| formula | space group | case | measured | method | cell volume per atom [Å³ per atom] |
|---|---|---|---|---|---|
| RhTiV | #13 | - | - | DFT-r2SCAN | 14 |
| CsHg | P-1 | - | - | DFT-r2SCAN | 49 |
| CrMo$_2$N$_4$Ti | #74 | - | - | DFT-PBEsol | 9 |
| RhPbS | P21/c | - | - | DFT (LDA) | 19 |
| C | C2/m | +1% uniaxial strain along [100] | unstrained C (Fd-3m): volume = 5.67 Å³/atom (323 K, diffraction) | SCC-DFTB (tight binding) | 6 |
| AgPd$_6$Pt | #123 | - | - | PET-OMat-S (machine-learned potential) | 16 |
| GaNi$_6$Zr | #123 | - | - | DFT-r2SCAN | 12 |
| aluminum antimonide | #205 | - | AlSb (F-43m): volume = 28.86 Å³/atom (diffraction) | DFT (LDA) | 26 |